Computed values

monoclinic BeZnTeSe (space group Cc) was studied in PET-MAD-S 1.6 (machine-learned potential), where its transverse speed of sound in a polycrystal equals 2.635 km/s and its elastic Debye temperature equals 308.4 K.
rhombohedral HfNiSi4 (space group R-3m) was studied in MS0 (remark: doubtful: the average over energy may be far from the value at the Fermi level itself, and can even change the other way), where its density of states within about 0.2 eV of the Fermi level equals 0.295 states/eV per atom.
tetragonal Ti2PdNiZn2In2 (space group P-4m2) was studied in DFT-HSE06, where its density of states within about 0.2 eV of the Fermi level equals 0.351 states/eV per atom.
Within DFT-PBEsol, monoclinic TaWRu4Pt2 (space group C2/m) is found to have a theoretical band gap of 0.00 eV.
Within r2SCAN+rVV10, cubic ScTiMn4 (space group F-43m) (remark: doubtful) is found to have a net moment of 0.58 μB per atom.
Within DFT-r2SCAN, monoclinic SnCdHgZnS4 (space group Pm) is found to have a mean electron mass of 0.57 electron masses.
Within PET-OMat-S (machine-learned potential), AlB2-type NbB2 (space group P6/mmm) is found to have a volume of 9.3 Å³ per atom.
Within r2SCAN+SOC, cubic Co2GaGe (space group Fm-3m) is found to have a density of states within about 0.2 eV of the Fermi level of 0.315 states/eV per atom, a largest spin moment on one atom of 0.814 μB and a largest orbital moment on one atom, in size of 0.025 μB.
Within DFT-r2SCAN, tetragonal KCuInGaTe4 (space group I-4) is found to have a volume of 33.6 Å³ per atom.
Within DFT-PBEsol, cubic PtAlGe (space group F-43m) (lattice parameters set to PtAlSn values) is found to have a density of states within about 0.2 eV of the Fermi level of 0.370 states/eV per atom and a mean Fermi velocity of 8.425 10⁵ m/s.
Within DFT (LDA), CaSnO3 (space group R-3) (+1% biaxial strain in the (0001) plane) is found to have an energy relative to the unstrained cell of 2.482 meV/atom and a mean in-plane stress, positive in tension of 3.012 GPa.
trigonal Sr2CdI6 (space group P-31m) was studied in r2SCAN+D3(BJ), where its hole mass (harmonic mean over directions) equals 0.802 m_e and its highest zone-centre vibration of the computed cell equals 140.8 cm⁻¹.
hexagonal InBr2I (space group P6_3/mmc) was studied in DFT-PBEsol (remark: doubtful), where its static permittivity equals 12.9.
Within PET-MAD-S 1.6 (machine-learned potential), tetragonal CaSiN2 (space group I-42d) (remark: without LO-TO splitting) is found to have a top optical phonon of 905 cm⁻¹.
Within Stillinger-Weber (force field), Hg4S3Te (space group Pmn21) is found to have a volume of 27.0 Å³ per atom.
Within DFT-r2SCAN, Sr4PbSe5 (space group I4/m) is found to have an energy of formation of -2.04 eV per atom.
tetragonal CoAl3 (space group P4/mmm) (lattice parameters set to TiAl3 values) was studied in BEEF-vdW, where its density of states within about 0.2 eV of the Fermi level equals 0.485 states/eV per atom and its mean Fermi velocity equals 5.950 10⁵ m/s.
Within PBEsol+D3(BJ), orthorhombic Zn2GeO4 (space group Cmmm) (remark: doubtful: it includes the strain energy of another functional's geometry) is found to have an energy of formation of -1.55 eV per atom.
Within DFT-r2SCAN, D022 NbPd3 (space group I4/mmm) (-1% isotropic strain within the (110) plane) is found to have a strain normal to the (110) plane of 0.851 %.
Within DFT (LDA), h-BN (space group P63/mmc) is found to have a volume of 8.6 Å³ per atom. Experiment gives BN (P63/mmc) a volume of 9.04 Å³/atom (diffraction).
Within mTASK, BaAu2TiTe4 (space group I222) is found to have a theoretical smallest direct gap of 1.289 eV.
Within DFT (LDA), rhombohedral Nb2Cr3Mo (space group R-3m) (-0.5% isotropic strain within the (0001) plane) is found to have a density of states within about 0.2 eV of the Fermi level of 1.227 states/eV per atom.
AlSiS3 (space group P-31m) was studied in rev-vdW-DF2, where its hole mass (harmonic mean over directions) equals 1.215 m_e.
orthorhombic ordered Hg0.25Mg0.75Se0.25Te0.75 (space group Amm2) was studied in r2SCAN+D4+SOC, where its hole mass (harmonic mean over directions) equals 0.255 m_e.